Crystal	Space group	Case	Theory	Remark	Volume [Å³ per atom]	experiment
Mg2Ru3O8	C2/m	-	SevenNet-l3i5 (machine-learned potential)	-	11.3	-
Ta8 V1	#139	-	PBEsol	-	17.2	-
Nb16 Ti1 V1	#12	-	r²SCAN	-	17.7	-
Cu8 Mo1	#139	-	GFN1-xTB (tight binding)	-	15.5	-
Zn2Cd2S2TeSe	P4/mmm	-	r²SCAN	-	21.3	-
Cl6 In1 Tl1	#148	-	LDA	-	23.2	-
WC-type TaC	P-6m2	-	r²SCAN	-	11.5	TaC (Fm-3m): volume 11.04 Å³/atom (diffraction)
Co1 Cu3 Pt4	#156	-	PET-OMat-S (machine-learned potential)	-	13.9	-
CdWSe4	P2/c	-	PBEsol	-	24.1	-
Cu1 Mo4 Ti5	#123	-	PET-OMat-S (machine-learned potential)	-	15.6	-
Ge1 Ni5 Pb1	#123	-	HSEsol	-	12.7	-
HfZrS6	Pm	-	rev-vdW-DF2	-	20.5	-
TaS2	R3m	at 6 GPa	LDA	-	16.7	TaS2 (Fmm2) at ambient pressure: volume 35.06 Å³/atom (diffraction)
Cu3 Pt5	#123	-	r2SCAN+SOC	-	13.9	-
Cd1 Cr2 O6 V1	#146	R3 order with 38% unlike pairs	PBEsol	-	10.2	-
As3 Ga5 N1 P1	#1	P1 order with 45% unlike pairs	PET-OMat-S (machine-learned potential)	-	20.3	-
C5 Nb4 Ti1	#166	-	r²SCAN	-	11.0	-
Al1 Pt1 V1	#194	-	vdW-DF-cx	-	14.3	-
Na2AuCuSe2	C2/m	-	LDA	-	23.3	-
Gd2 Mo1 O6	#121	at 12 GPa	PET-OMat-S (machine-learned potential)	-	13.8	-
B1 In3 P4	#44	+2.4% biaxial strain in the (001) plane	r²SCAN	-	23.5	-
Ag3 Cu2 Y6 Zn1	#107	-	r²SCAN	-	22.6	-
YCo2Al2	I4/mmm	-	PBEsol	-	15.6	-
CaInF6	Fm-3m	-1.5% biaxial strain in the (001) plane	MACE-MPA-0 (machine-learned potential)	-	21.5	-
D03 triiron aluminide	-	+0.75% uniaxial strain along [110]	PBEsol	-	11.4	-
Cu5 Ni1 Pt4	#123	+1% biaxial strain in the (001) plane	EAM (force field)	doubtful: it relaxed to a cell whose proportions differ from the given one's by over 8%	12.5	-
CuAg3Zn2Si2S8	P1	-1% uniaxial strain along [010]	PBEsol	-	19.4	-
Al2 B1 C1 Nb4	#149	-	r²SCAN	-	14.9	-
CSe$_2$ (carbon diselenide)	#60	-	SevenNet-l3i5+D3(BJ) (machine-learned potential)	-	33.1	-
Co6Al5Ga3	Pm	Pm order with 50% unlike pairs	r²SCAN	-	12.7	-
Ni$_2$Si (dinickel silicide)	#62	-0.75% biaxial strain in the (100) plane	PET-MAD-S 1.6 (machine-learned potential)	-	10.5	unstrained Ni2Si (Pnma): volume 10.92 Å³/atom (diffraction)
CdMnO3	I4/mcm	-	r²SCAN	not the ground state	10.3	-